Simulation summary

Crystal  Symmetry  System  expt.  Theory  Remark  Result
trigonal Cd4 Mg2 Se3 Te3  P3m1, no. 156  uniaxial strain ∥ [11-20]: -2.4%  -  r2SCAN  doubtful: the differences between the cells may be largely numerical noise or rounding  mean electron mass 0.14 electron masses
CrPbO4  Cmmm  -  CrPbO4 (P21/c): formation enthalpy -930.9 kJ/mol (298.15 K)  BLYP  doubtful: it includes the strain energy of another functional's geometry  energy of formation -1.34 eV per atom
rhombohedral Li2 Nb1 O6 Ta1  R-3, no. 148  -  -  WC  -  hole mass (harmonic mean over directions) 1.747 m_e
rhombohedral C2 N5 Ti6 V1  R3m, no. 160  +1% biaxial strain parallel to (0001)  -  PBEsol  -  strain normal to the (0001) plane -0.631 %
rhombohedral Ga4 In1 P5  R3m, no. 160  -  -  GFN1-xTB (tight binding)  -  volume 23.0 Å³ per atom
rhombohedral Na1 Nb1 O3  R3c, no. 161  -  Na1 Nb1 O3 (Pbcm): static permittivity 600 (single crystal)  PBEsol  -  static permittivity 52.5
monoclinic Al1 Ga3 O6  Cm, no. 8  uniaxial strain ∥ [010]: +0.8%  -  PBE  -  longest distance from O to its first shell of neighbours 2.109 Å; mean transverse strain -0.197 %
Zr2NbN3  P-3m1  -  -  PBE  doubtful: it includes the strain energy of another functional's geometry  energy of formation -1.49 eV per atom
tetragonal Ag1 O1 Rb1  I4/mmm, no. 139  starting from the I-4m2 structure  -  PBEsol  -  energy relative to the I4/mmm structure 0.00 meV/atom
orthorhombic Al1 Cu1 Ti2  Pmmm, no. 47  [001]–[100] shear strain: +4.5%  -  SevenNet-l3i5 (machine-learned potential)  -  energy relative to the unstrained cell 2.640 meV/atom; shear stress 1.242 GPa
Pt1 S4 Sn1  -  two-dimensional structure, biaxial strain ε∥ = +1%  -  HSE06@PBE  -  calculated band gap 2.13 eV
orthorhombic Co5 Fe3  Pmm2, no. 25  -0.8% biaxial strain parallel to (010)  -  PBEsol  doubtful  calculated band gap 0.00 eV
AsTe  Fm-3m  -1% biaxial strain in the (111) plane  -  PBE  doubtful  density of states within about 0.2 eV of the Fermi level 0.571 states/eV per atom; mean Fermi velocity 14.27 10⁵ m/s
orthorhombic Li3 O4 Ta1  Pmn21, no. 31  -  Li3 O4 Ta1 (alloy, Fm-3m): band gap 4.65 eV  r2SCAN  -  calculated band gap 6.04 eV
rhombohedral Ga1 In1 O3  R32, no. 155  [0001]–[1-100] shear strain: +3%  -  PBE  -  mean distance to the nearest neighbour 2.041 Å; shortest distance from Ga to its first shell of neighbours 1.987 Å; longest distance from Ga to its first shell of neighbours 2.137 Å
trigonal K1 Ni1 O8 W2  P-3m1, no. 164  -  -  PBE+U  -  energy of formation -1.85 eV per atom
Al4As3Sb  Cm  +1% biaxial strain in the (010) plane  -  PBE  -  lattice constant a 13.87 Å; lattice constant b 4.121 Å; lattice constant c 7.245 Å; density 3.702 g/cm³; mean distance to the nearest neighbour 2.518 Å; shortest distance from As to its first shell of neighbours 2.480 Å
orthorhombic O3 Pb1 Ti1  Amm2, no. 38  -  -  PBE  -  energy relative to the R3m structure -2.69 meV/atom
cubic Au4 Br1 N1  P-43m, no. 215  -  -  r²SCAN+rVV10  without LO-TO splitting  top optical phonon 660 cm⁻¹
CrZn2Te3  Imm2  -  -  WC  -  net moment 0.67 μB per atom
S3 Se1 Sn2  -  two-dimensional structure  -  r2SCAN  -  lattice constant a 3.713 Å; lattice constant b 6.423 Å; mean distance to the nearest neighbour 2.597 Å; height between the outermost atoms 3.069 Å
MoSiC2  P3m1  +3% uniaxial strain along [0001], other dimensions held  -  r2SCAN  -  lowest optical phonon at the zone centre (negative if imaginary) 165.7 cm⁻¹
rhombohedral Ga1 In1 N4 Sc2  R3m, no. 160  +3% equibiaxial strain in (0001), other strain components zero  -  PBE  -  mean electron mass 0.18 electron masses
tetragonal Cd2 Cu1 Ga1 S4  I-42m, no. 121  -  -  PBE  -  hole mass (harmonic mean over directions) 0.382 m_e; shear modulus (Hill average) 23.81 GPa; Young's modulus (Hill average) 63.33 GPa; elastic constant C11 79.36 GPa; elastic constant C12 50.89 GPa